Within PET-MAD-S 1.6 (machine-learned potential), CaLaIn₄ (Imm2, No. 44) (-3% uniaxial strain along [100]) (remark: without LO-TO splitting) is found to have a highest phonon wavenumber at q = 0 (without LO–TO splitting) of 170 cm^-1.

Within MS-PBEl, TaNb₅Ru₂ (I4/mmm, No. 139) is found to have a density of states within about 0.2 eV of the Fermi energy of 0.575 states/eV per atom.

Within PBEsol, CsAuZnSe₂ (Cmme, No. 67) (+1.12% shear strain between [001] and [100]) is found to have a strain energy of 0.143 meV per atom and a stress in shear of 0.146 GPa.

Within r2SCAN+D3(BJ), Sr2H2BrI (P4mm) is found to have a minimum optical phonon frequency ω_min at the Γ point (imaginary modes negative) of 73.46 cm^-1, a mean clamped-ion dielectric constant of 3.855, an orientationally averaged refractive index in the long-wavelength limit of 1.963 and a ne − no of 0.001.

Within r2SCAN, MgCd₂Zn₂S₅ (R3m, No. 160) (remark: without LO-TO splitting) is found to have a highest phonon wavenumber at q = 0 (without LO–TO splitting) of 390 cm^-1.

In4AlPSb4 (R3m) was studied in r2SCAN, where its density of states within about 0.2 eV of the Fermi energy equals 0.037 states/eV per atom.

Within PBEsol, Co2RhNi3Mg6 (Immm) (+1% biaxial strain in the (001) plane) is found to have a minimum optical phonon frequency ω_min at the Γ point (imaginary modes negative) of 68.30 cm^-1.

Within SevenNet-0 (machine-learned potential), Fe3Se (Cmcm) (remark: doubtful: it relaxed to a cell whose proportions differ from the given one's by over 8%; without LO-TO splitting) is found to have a highest phonon wavenumber at q = 0 (without LO–TO splitting) of 310 cm^-1.

FrPbF₃ (R3c, No. 161) was studied in B3LYP+SOC, where its bulk modulus K equals 21 GPa.

Al4P3N (Pm-3m) was studied in HISS, where its density of states within about 0.4 eV of the Fermi energy equals 0.159 states/eV per atom, its arithmetic mean of the Voigt and Reuss shear moduli equals 92.87 GPa, its Young's modulus (Voigt–Reuss–Hill average) equals 228.5 GPa, its maximum zone-centre vibrational frequency of the computational cell equals 412.4 cm^-1, its Poisson's ratio (Voigt–Reuss–Hill average) equals 0.230 and its polycrystalline P-wave velocity equals 9.117 km s⁻¹.

Sr₂NiCu (R3m, No. 160) was studied in LDA, where its density of states within about 0.2 eV of the Fermi energy equals 0.764 states/eV per atom.

Sc2InGaN4 (P2/m) was studied in SCAN (remark: doubtful: it includes the strain energy of another functional's geometry), where its E_form equals -1.06 eV/atom.

Within r2SCAN, CdHg₃Te₄ (I-42m, No. 121) (at 2 GPa) is found to have a cell parameter a of 6.472 Å, a unit-cell edge length c of 12.95 Å, a crystal density of 7.500 g/cc, a mean nearest-neighbor separation of 2.800 Å, a shortest Te–neighbor distance in the first coordination shell of 2.797 Å and a distance from tellurium to the furthest atom in its first coordination sphere of 2.805 Å.

GaGeP (P3m1, No. 156) (+3% shear strain between [0001] and [11-20]) was studied in r2SCAN, where its calculated lowest direct bandgap equals 1.143 eV.

Within LDA, NbAu₂ (P6/mmm, No. 191) (at 12 GPa) is found to have an average volume per atom of 15.8 Å^3/atom. Measurements on NbAu2 (P6/mmm) at ambient pressure find a volume of 16.89 Å³/atom (diffraction).

Within r2SCAN, MgZnTh₂N₄ (Pmm2, No. 25) is found to have an E_form of -1.23 eV/atom.

ZrVNb₂ (Imm2, No. 44) was studied in r2SCAN, where its density of states within about 0.4 eV of the Fermi energy equals 1.186 states/eV per atom, its spin polarization P close to the Fermi level equals -1.20 %, its largest on-site spin moment equals 2.295 μ_B and its enthalpy of mixing ΔH_mix from the Fd-3m end members VNb and ZrNb equals -16.06 meV per atom.

Within r2SCAN, IrPt₂Fe (Pmmm, No. 47) (remark: not the ground state; doubtful) is found to have an average volume per atom of 14.5 Å^3/atom.

Within PBEsol, CsLi₂As (Pmmn, No. 59) is found to have a crystal density of 3.530 g/cc, a mean nearest-neighbor separation of 2.827 Å, a cell parameter a of 4.468 Å, a unit cell dimension b of 6.974 Å, a unit-cell edge length c of 6.693 Å and a mean As-site bond distance (CN = 6) of 2.607 Å.

Be₃ZnSeTe₃ (Pm, No. 6) (-2% biaxial strain in the (100) plane) was studied in r2SCAN, where its average volume per atom equals 22.0 Å^3/atom.

Ga4SbAs3 (Cm) was studied in r2SCAN+D3(BJ)-ATM, where its average volume per atom equals 23.9 Å^3/atom.

Within PBEsol, K3NaCu2As2 (Pm) is found to have a bulk modulus K of 24 GPa.

Within LDA, Föppl-structure LiO is found to have an E_form of -1.74 eV/atom. Experimentally, LiO (P63/mmc) has a formation enthalpy of -640 kJ/mol for Li2O2.

Within r2SCAN, YNbO₄ (I4₁/amd, No. 141) (+1.5% shear strain between [100] and [001]) is found to have a minimum optical phonon frequency ω_min at the Γ point (imaginary modes negative) of 87.15 cm^-1, a mean clamped-ion dielectric constant of 3.771 and an orientationally averaged refractive index in the long-wavelength limit of 1.942.